Simulation summary

* orthorhombic VW3O8 in Immm, No. 71, uniaxial [001] strain of -3.6%: r2SCAN density of states within about 0.4 eV of the Fermi level 0.325 states/eV per atom, spin polarisation near the Fermi level -17.82 %, largest spin moment on one atom 1.821 μB, uniaxial stress, positive in tension -20.16 GPa
* Ir2CoAl2 in I4/mmm: r2SCAN density 12.08 g/cm³, mean distance to the nearest neighbour 2.546 Å, lattice constant a 3.170 Å, lattice constant c 13.60 Å, mean distance from the Ir site to its 14 nearest neighbours 2.795 Å
* cubic MgSr in Pm-3m, No. 221: PBEsol (remark: doubtful) Poisson's ratio (Hill average) 0.240
* β1-Cu3Al in Fm-3m, No. 225: WC volume 12.0 Å³/atom
* wurtzite GaAs in P63mc, No. 186: PBEsol hole mass (harmonic mean over directions) 0.072 m_e, median energy of the optical transitions 3.541 eV; vs measured: GaAs (F-43m): hole mass = 0.48 m_e (density-of-states)
* orthorhombic Pd5AuBi4 in Immm, No. 71: r2SCAN volume 21.3 Å³/atom
* triclinic C20H10N4O2 in P-1, No. 2, at a pressure of 3 GPa: r2SCAN+D3(BJ) hole mass (harmonic mean over directions) 2.458 m_e
* Hf2V2C3N in R-3m: PET-MAD-S 1.6 (machine-learned potential) volume 10.5 Å³/atom
* hexagonal Hf6ZnBi2 in P-62m, No. 189: PBEsol bulk modulus 117 GPa
* monoclinic SiH3F in P21/c, No. 14, +0.75% shear, axes [001] and [010]: DD-r2SCANH calculated band gap 10.52 eV
* chalcopyrite CdGeAs2: r2SCAN volume 25.3 Å³/atom
* orthorhombic SrCaPb2Te4 in Imma, No. 74: r2SCAN volume 35.3 Å³/atom
* orthorhombic Ba2Sc2O5 in Pbam, No. 55, at a pressure of 6 GPa: OFR2 calculated smallest direct gap 3.043 eV
* tetragonal TiGeO4 in I-4, No. 82: PBEsol+DMFT largest lasting moment of a d shell in the paramagnet 0.026 μB, largest instantaneous moment of a d shell 1.202 μB
* rhombohedral NaSbSe2 in R-3m, No. 166: PBEsol calculated smallest direct gap 0.885 eV; vs measured: NaSbSe2 (Fm-3m): band gap = 1.3 eV (298 K, approximate)
* HfCu4Cd in F-43m: PBEsol bulk modulus 152 GPa
* rhombohedral LiNCO in R-3, No. 148: PBEsol energy of formation -0.25 eV/atom
* tetragonal V5W3 in P4/mmm, No. 123: PET-OMAD-S (machine-learned potential) energy of formation -0.06 eV/atom
* K2LaNb5O15 in P4/mbm: PBEsol mean electron mass 0.82 m_e
* β-AgAlO2, biaxial ε∥ = -0.5%, (001) plane: PBEsol calculated band gap 0.78 eV; vs measured: unstrained AgAlO2 (Pna21): band gap = 2.95 eV (powder)
* rhombohedral V3Cr3Ge2 in R32, No. 155: RPA@r2SCAN energy of formation -0.32 eV/atom
* monoclinic HfTaW2C4 in C2/m, No. 12, biaxial ε∥ = +0.8%, (001) plane: r2SCAN volume 11.2 Å³/atom
* NaCl-type CsF: PBEsol volume 26.4 Å³/atom; vs measured: volume = 27.11 Å³/atom (diffraction)
* rhombohedral RbPrSe2 in R-3m, No. 166, at a pressure of 1 GPa: CHGNet 0.3.0 (machine-learned potential) volume 32.9 Å³/atom; vs measured: RbPrSe2 (R-3m) at ambient pressure: volume = 32.34 Å³/atom (153 K, diffraction)
* orthorhombic Co3B2 in Imma, No. 74: MACE-MPA-0 (machine-learned potential) (remark: without LO-TO splitting) top optical phonon 701 cm-1
* GaSe2 in P1: HSE06 (remark: doubtful) hole mass (harmonic mean over directions) 0.666 m_e
* trigonal LiCrS2 in P-3m1, No. 164: PBEsol (remark: not the ground state) density 3.358 g/cm³, mean distance to the nearest neighbour 2.434 Å, lattice constant a 3.454 Å, lattice constant c 5.889 Å, mean distance from the S site to its 6 nearest neighbours 2.482 Å; vs measured: density = 3.26 g/cm³ (ordered NiAs type, X-ray density, X-ray diffraction), a = 3.456, c = 6.02 Å (filled CdI2 type)
* monoclinic K4ThSe4 in C2/m, No. 12: PBEsol mean electron mass 0.44 m_e
* Zr2WVS8 in Pmm2: r2SCAN+D3(BJ) volume 19.9 Å³/atom
* orthorhombic Sr2Ga2Bi in Cmmm, No. 65, biaxial ε∥ = +2%, (001) plane: PBEsol calculated band gap 0.00 eV
* Ga2Al4P5As in Cm, +2% biaxial strain in the (001) plane: GFN1-xTB (tight binding) energy relative to the unstrained cell 6.169 meV/atom, mean in-plane stress, positive in tension 2.229 GPa
* orthoenstatite-type MgGeO3, biaxial ε∥ = -1.5%, (001) plane: r2SCAN lowest optical phonon at the zone centre (negative if imaginary) 59.00 cm⁻¹